Computed values

Crystal  Symmetry  Case  Functional  Result  experiment
ZrPtSi₂  Pmc2₁  -  DFT (PBE)  electronic DOS in a window of about ±0.4 eV centered on the Fermi energy 0.465 states/eV per atom  -
Ba₂ZrTiO₆  Amm2  -  DFT (PBE)  theoretical width of the largest electronic gap close to EF 2.842 eV; theoretical energy of the lowest unoccupied state relative to the highest occupied state 2.842 eV  Ba2ZrTiO6 (alloy, Pm-3m): band gap = 3.3 eV (diffuse reflectance)
Y₂Si₃N₄O₃ melilite  -  (100) facet, film thickness 7.6 Å  DFT (PBEsol)  surface energy per unit area 2.57 J m-2  -
Pb₃Cd₂S₃Te₂  R3m  -  PET-OMAD-S (machine-learned potential)  min. optical phonon freq. at Γ (imag. as negative) 32.11 cm⁻¹  -